First-principles data

- Pt-Pd compound Pt$_{3}$Pd$_{2}$ in C2/m, #12: PET-OMAD-S (machine-learned potential) (remark: without LO-TO splitting) highest-frequency Γ mode without LO–TO splitting 205 cm⁻¹
- CuAl2-type Ta$_{2}$Ni in I4/mcm, #140, (101)-oriented surface, 3.8 Å film: r²SCAN N(E) within ~0.2 eV of E$_{F}$ 1.188 states/eV per atom
- yttrium indium aluminum oxide YIn$_{2}$AlO$_{6}$ in R3, #146, neutral hydrogen interstitial (H$_{i}$), 40-atom cell, from the pure elements: RPBE (remark: doubtful: it includes the strain energy of another functional's geometry) defect formation energy 2.02 eV
- HfGeO$_{4}$ in I4$_{1}$/a, #88, neutral native oxygen interstitial (O$_{i}$), 24-atom cell, from the pure elements: PBE defect formation energy 2.38 eV
- ordered Si$_{0.5}$Ge$_{0.5}$ in Imm2, #44, (010)-oriented surface, 5.9 Å film, hydrogen-capped: HSE06@PBE VBM depth below vacuum 5.05 eV
- copper oxide Cu$_{2}$O in Pn$\bar{3}$m, #224, (111)-oriented surface, 4.8 Å film: r²SCAN average distance from each atom to its closest neighbor 1.831 Å, distance between the top and bottom atomic planes of the slab 3.892 Å, min. internuclear distance 1.809 Å
- CoFe, (010) film, about 10 Å thick ({110} on the underlying cubic axes): PBEsol N(E) within ~0.2 eV of E$_{F}$ 0.920 states/eV per atom, spin polarisation in the vicinity of the Fermi level -65.24 %, maximum local spin moment 2.828 μ_B
- sodium bismuth oxide Na$_{3}$BiO$_{4}$ in I$\bar{4}$2m, #121, (100)-oriented surface, 5.2 Å film: PBE E$_{vac}$ − E$_{CBM}$ 4.16 eV
- AlB2-type YB$_{2}$, carbon substitutional on boron (C$_{B}$), under -1% of biaxial strain in the (0001) plane, 1 in 16: TPSS (remark: doubtful: it includes the strain energy of another functional's geometry) substitutional energy 0.37 eV
- platinum sulfide PtS$_{2}$ in P$\bar{3}$m1, #164, ultrathin sheet, 3 layers: LDA cleavage energy 0.33 J m⁻²
- Ga$_{2}$Al$_{3}$As$_{3}$Sb$_{2}$ in P1, #1, neutral aluminum on the antimony site (Al$_{Sb}$) (next to 4 Ga), 30-atom cell: PBE (remark: doubtful) net magnetic moment of the simulation cell (spin only) 0.218 μ_B, maximum local spin moment 0.018 μ_B
- 3R-CaSi$_{2}$ in R$\bar{3}$m, #166, (11$\bar{2}$0)-oriented surface, 9.5 Å film: PBEsol surface energy σ 1.19 J m⁻²
- BaPd$_{2}$PSb in P4mm, #99: PBE (remark: doubtful) N(E) within ~0.4 eV of E$_{F}$ 0.410 states/eV per atom
- Hg3ZnSe2Te2 in Cm: PET-OMAD-S (machine-learned potential) formation energy from the elements -0.24 eV per atom
- NaYAsBr in P4/mmm, #123, neutral native yttrium interstitial (Y$_{i}$), 32-atom cell, from the pure elements: PBEsol defect formation energy 2.29 eV
- HfZrTi2Si8 in Cm, Ta substituting for Ti, 1 in 4: r²SCAN N(E) within ~0.4 eV of E$_{F}$ 0.300 states/eV per atom
- GeHfSiO$_{6}$ in P2, #3: PBEsol electron effective mass m* 0.64 m_e
- CuZr2 in I4/mmm, (001) surface, 5.5 Å film: LDA N(E) within ~0.2 eV of E$_{F}$ 1.965 states/eV per atom
- Cd3SSeTe in #156, Bi_Te, 1 in every 4, with -1.5% equibiaxial strain parallel to (0001) in the ordered crystal's frame: r2SCAN+rVV10 (remark: doubtful: the moment doesn't fit the electron count, so bands are partly filled on this k-mesh) net magnetic moment of the simulation cell (spin only) 0.667 μ_B, maximum local spin moment 0.203 μ_B
- SrRuO3 in Pnma: PBEsol N(E) within ~0.4 eV of E$_{F}$ 0.830 states/eV per atom
- rubidium thallium oxide RbTlO in P4/nmm, #129, (100)-oriented surface, 10.2 Å film: PBE VBM depth below vacuum 3.35 eV
- WMoGeSi$_{3}$ in P4mm, #99, (110)-oriented surface, 4.6 Å film: PBEsol E$_{vac}$ − E$_{F}$ 4.42 eV
- InGaS2 in Pmn21, (100) surface, 5.7 Å film: WC VBM depth below vacuum 5.49 eV
- CrSiTe$_{3}$ in R$\bar{3}$, #148: LDA maximum local spin moment 3.458 μ_B [measured: ordered moment 2.86 μB (layered rhombohedral, single crystal, for Cr, 2 K, dc magnetization)]